| formula | symmetry | method | result | experiment |
|---|---|---|---|---|
| (001)-oriented CdI surface | C2/m | r2SCAN+D4 | ionization energy 5.71 eV | - |
| GeO2:Al ([Al] = 10^16 cm⁻³, growth temperature 950 °C, anion share 1) | - | r2SCAN | Fermi level at 300 K 0.217 eV; acceptor level 0.112 eV; supersaturation -2.00 eV | - |
| cesium strontium iodide | Pm-3m | HSE06 | calculated least direct gap 4.91 eV | - |
| Pt3MgO6 | Cmmm | r2SCAN | bulk modulus 211 GPa | - |
| Co2YB2 | I4/mmm | r2SCAN | volume 11.8 Å³/atom | volume = 11.84 Å³/atom (diffraction) |
| Ti2BCl2 | R-3m | r2SCAN | formation energy -1.45 eV/atom | - |
| Cs2CdSiO4 | I-4 | HSE06 | calculated least direct gap 4.70 eV | - |
| AgCuZnBr4 | I-4 | r2SCAN | volume 27.6 Å³/atom | - |
| Ru2WZrP2 | P21/m | r2SCAN | density 10.44 g/cm³; energy above competing phases 43 meV/atom; cohesive energy 6.29 eV/atom; states at Fermi level 0.44 per eV per atom | - |
| (11-21)-oriented AuBa surface | P-6m2 | PBE | surface energy 0.25 J/m2 | - |
| Cd4P2Cl3 | Pa-3 | r2SCAN+rVV10 | net magnetic moment 0.00 μB/atom | - |
| BiB3O6 | R-3 | r2SCAN+rVV10 | hole self-trapping energy 0.39 eV; depth of the self-trapped hole's level 2.22 eV | - |